Simulation summary

| formula | space group | case | lab value | method | remark | result |
|---|---|---|---|---|---|---|
| Na1 P1 Zn1 | No. 129 | +3% biaxial strain in the (001) plane | unstrained Na1 P1 Zn1 (P4/nmm): a = 4.066 Å | PBE | - | lattice constant a 4.190 Å; lattice constant c 6.792 Å |
| ordered MoS0.25Se1.75 | No. 156 | - | - | r2SCAN+D3(BJ) | - | lattice constant a 3.285 Å; lattice constant c 25.84 Å |
| Al1 Ga1 O3 | No. 160 | - | - | PBE+D3(BJ) | - | lattice constant a 3.018 Å; lattice constant c 19.73 Å; density 4.631 g/cm³; mean distance to the nearest neighbour 1.858 Å; mean spacing of the layers 6.577 Å |
| Al4 Be5 Fe2 | No. 12 | lithium incorporated on the beryllium sublattice (site 3 of 3), on 1 of 15 sublattice sites | - | PBE | - | lattice constant a 7.586 Å; lattice constant b 4.391 Å; lattice constant c 7.852 Å; mean distance from the doped site to its 6 nearest neighbours 2.287 Å; change in volume per atom 1.263 % |
| ordered AlP0.5As0.5 | No. 160 | - | - | PBEsol | - | lattice constant a 3.941 Å; lattice constant c 19.32 Å; density 3.064 g/cm³; mean distance to the nearest neighbour 2.393 Å; mean distance from As to its 4 nearest neighbours 2.439 Å |
| rocksalt hafnium nitride | No. 225 | carbon incorporated on the nitrogen sublattice, on 1 of 16 sublattice sites | - | PBE | - | lattice constant a 4.549 Å; mean distance from the doped site to its 6 nearest neighbours 2.255 Å; change in volume per atom 0.465 % |
| yttrium fluoride | No. 221 | - | YF3 (Pnma): density = 5.069 g/cm³ | PBEsol | - | lattice constant a 4.331 Å; density 2.983 g/cm³; mean distance to the nearest neighbour 2.165 Å; mean distance from Y to its 6 nearest neighbours 2.165 Å |
| CdIn2O4 | I41/amd | Sb substituting for Cd, 1 in 4 | - | PBEsol | - | lattice constant a 6.552 Å; lattice constant c 9.265 Å; mean distance from the doped site to its 4 nearest neighbours 2.184 Å; change in volume per atom 1.880 % |
| Si5 Sn1 | No. 44 | aluminum incorporated on the silicon sublattice (next to 4 Si), 10% Al-doped | - | r2SCAN | - | lattice constant a 3.994 Å; lattice constant b 11.97 Å; lattice constant c 5.703 Å; mean distance from the doped site to its 4 nearest neighbours 2.449 Å; change in volume per atom 2.373 % |
| Cu1 Ni1 | No. 187 | platinum incorporated on the nickel sublattice, on 1 of 18 sublattice sites | - | PBE | - | lattice constant a 2.520 Å; lattice constant c 4.188 Å; mean distance from the doped site to its 12 nearest neighbours 2.577 Å; change in volume per atom 1.402 % |
| Al7InP6As2 | C2 | - | - | PBE | - | lattice constant a 23.11 Å; lattice constant b 5.618 Å; lattice constant c 5.618 Å |
| InAlP2 | P-4m2 | - | - | PBE | - | lattice constant a 4.043 Å; lattice constant c 5.727 Å |
| Co3 O8 Zn2 | No. 186 | magnesium incorporated on the zinc sublattice (4-fold site), on 1 of 4 sublattice sites | - | r2SCAN | - | lattice constant a 5.646 Å; lattice constant c 9.248 Å; mean distance from the doped site to its 4 nearest neighbours 1.925 Å; change in volume per atom 0.171 % |
| Li5NCl2 | R-3m | C substituting for N, 1 in 4 | - | r2SCAN | doubtful | lattice constant a 3.646 Å; lattice constant c 28.84 Å |
| ordered Mg0.25Cd0.25Hg0.25Zn0.25Te | No. 82 | - | - | LDA | - | lattice constant a 6.306 Å; lattice constant c 12.64 Å |
| CaC2-II | C2/c | - | a = 6.6, b = 4.19, c = 7.31 Å (83 K, on the paper's own axes) | r2SCAN | - | lattice constant a 6.606 Å; lattice constant b 4.173 Å; lattice constant c 7.341 Å; β of the conventional cell 106.7 ° |
| PbSbO2Br | I4mm | - | - | PBE | - | lattice constant a 3.918 Å; lattice constant c 13.33 Å; density 7.153 g/cm³; mean distance to the nearest neighbour 2.465 Å; shortest distance between two atoms 2.176 Å |
| WSTe | R3m | - | - | PBE+D3(BJ) | - | lattice constant a 3.320 Å; lattice constant c 19.10 Å; density 9.389 g/cm³; mean distance to the nearest neighbour 2.520 Å; mean spacing of the layers 6.365 Å |
| Au1 Cd1 Li2 | No. 225 | gallium incorporated on the cadmium sublattice, on 1 of 8 sublattice sites | - | r2SCAN | - | lattice constant a 6.294 Å; mean distance from the doped site to its 8 nearest neighbours 2.664 Å; change in volume per atom -0.790 % |
| Mg1 S2 Se1 Zn2 | No. 156 | - | - | PBEsol | - | lattice constant a 3.920 Å; lattice constant c 9.643 Å; density 3.859 g/cm³; mean distance to the nearest neighbour 2.355 Å; shortest distance between two atoms 2.316 Å |
| HfZrGeTiO8 | I-4 | Nb substituting for Hf, 1 in 4 | - | PBEsol | - | lattice constant a 4.901 Å; lattice constant c 10.39 Å; mean distance from the doped site to its 8 nearest neighbours 2.157 Å; change in volume per atom -0.477 % |
| layered hexagonal aluminum nitride | No. 194 | - | - | r2SCAN | - | lattice constant a 3.292 Å; lattice constant c 4.128 Å |
| In2GaAlN4 | I-4 | Sn substituting for In (site 2 of 2), 1 in 8 | - | PBEsol | - | lattice constant a 4.740 Å; lattice constant c 9.311 Å; mean distance from the doped site to its 4 nearest neighbours 2.120 Å; change in volume per atom 0.685 % |
| Ir1 Pt1 Si2 | No. 31 | - | - | PBE | - | lattice constant a 3.573 Å; lattice constant b 5.475 Å; lattice constant c 6.085 Å |